According to r2SCAN, Hf8Ag2CuNi (I4/mmm, No. 139) has a mean atomic volume of 19.3 Å3/atom.
At the r2SCAN level, ZnPbSn2P3Sb (P1) shows a mean atomic volume of 27.5 Å3/atom.
At the optB88-vdW level, Al5P2As2Bi (R3m) (-1% biaxial strain in the (0001) plane) shows a mean atomic volume of 23.6 Å3/atom.
According to HSE06, CrCu5 (Cmmm, No. 65) (remark: not the ground state) has a mean atomic volume of 12.8 Å3/atom.
At the MACE-MPA-0 (machine-learned potential) level, KB3S5 (P1, No. 1) (uniaxial [010] strain of -1.2%) shows a mean atomic volume of 21.5 Å3/atom.
According to HSE12, Ir3WO8 (Immm, No. 71) has a mean atomic volume of 10.7 Å3/atom.
According to HSE06, TaMoPd10 (C2/m, No. 12) has a mean atomic volume of 15.0 Å3/atom.
At the PET-OMat-S (machine-learned potential) level, TiNbMnRu (Cmm2) shows a mean atomic volume of 14.6 Å3/atom.
At the LC-ωPBE+SOC level, ordered In2S2.5Te0.5 (C2/m, No. 12) shows a mean atomic volume of 23.4 Å3/atom.
At the HSE06 level, Zr2PdAs3 (P-4m2, No. 115) shows a mean atomic volume of 18.7 Å3/atom.
At the LDA level, MgNi2B2 (I4/mmm, No. 139) shows a mean atomic volume of 9.5 Å3/atom.
According to LDA, GaAl2P3 (Cmc21) has a mean atomic volume of 20.0 Å3/atom.
At the PET-OMat-S (machine-learned potential) level, Hf2NbSb (P4/mmm) shows a mean atomic volume of 20.9 Å3/atom.
At the r2SCAN level, BeCd3SeTe3 (Pmm2) shows a mean atomic volume of 30.1 Å3/atom.
At the PET-OMat-S (machine-learned potential) level, CdHgSb2As2 (Pm) (remark: doubtful: it relaxed to a cell whose proportions differ from the given one's by over 8%) shows a mean atomic volume of 29.0 Å3/atom.
At the SCAN level, RuGaGe (F-43m, No. 216) shows a mean atomic volume of 16.3 Å3/atom.
According to r2SCAN, ordered Nb0.5Ta0.5SiC2 (P3m1, No. 156) (uniaxial [11-20] strain of -2.4%) has a mean atomic volume of 12.2 Å3/atom.
At the SevenNet-0 (machine-learned potential) level, geversite (PtSb2) (-2.25% equibiaxial strain in (001)) shows a mean atomic volume of 23.2 Å3/atom. When unstrained PtSb2 (Pa-3) is measured, the volume is 22.28 Å³/atom (diffraction).
At the r2SCAN+D3(BJ) level, NbSnS2Se2 (P-6m2, No. 187) (under an applied pressure of 2 GPa) shows a mean atomic volume of 21.1 Å3/atom.
According to PET-OMAD-S (machine-learned potential), ZnAlBiS (R3m) has a mean atomic volume of 25.5 Å3/atom.
At the PET-OMat-S+D3(BJ) (machine-learned potential) level, KInTe2 (I-4m2, No. 119) shows a mean atomic volume of 35.7 Å3/atom. When KInTe2 (I4/mcm) is measured, the volume is 33.78 Å³/atom (296 K, diffraction).
According to r2SCAN, WPt3 (I4/mmm, No. 139) has a mean atomic volume of 15.2 Å3/atom.
At the PET-OMAD-S (machine-learned potential) level, NiPtSi4 (P4/mmm, No. 123) shows a mean atomic volume of 14.5 Å3/atom.
At the PET-MAD-S 1.6+D3(BJ) (machine-learned potential) level, AgCd2AlTe4 (I-42m, No. 121) (under an applied pressure of 3 GPa) shows a mean atomic volume of 30.4 Å3/atom.
According to LDA, BaAg2 (P6/mmm, No. 191) has a mean atomic volume of 27.2 Å3/atom. In the lab, BaAg2 (Imma) shows a volume of 27.99 Å³/atom (293 K, diffraction).
According to r2SCAN, Cu3AsSe4 (P-43m) has a mean atomic volume of 21.4 Å3/atom.
According to rMS-RPBEl, Ag2CdSiSe4 (I-42m) (+0.5% uniaxial strain along [001]) has a mean atomic volume of 26.3 Å3/atom.
At the HISS level, ordered Ta0.5Nb0.5Pt2Al3 (I4/mmm, No. 139) shows a mean atomic volume of 15.1 Å3/atom.
At the r2SCAN level, Si (C2/m, No. 12) (uniaxial [100] strain of +1%) shows a mean atomic volume of 21.0 Å3/atom. Experimentally, unstrained Si (Fd-3m) has a volume of 20.02 Å³/atom (298 K, diffraction).
According to PBEsol, AgCuSb (F-43m) has a mean atomic volume of 19.0 Å3/atom.
At the r2SCAN+SOC level, ordered CdS0.5Se0.25Te0.25 (Amm2, No. 38) shows a mean atomic volume of 28.5 Å3/atom.
According to PBEsol+D3, antiperovskite Ba3SnO (Pm-3m) has a mean atomic volume of 31.2 Å3/atom. Experimentally, it has a volume of 32.34 Å³/atom (diffraction).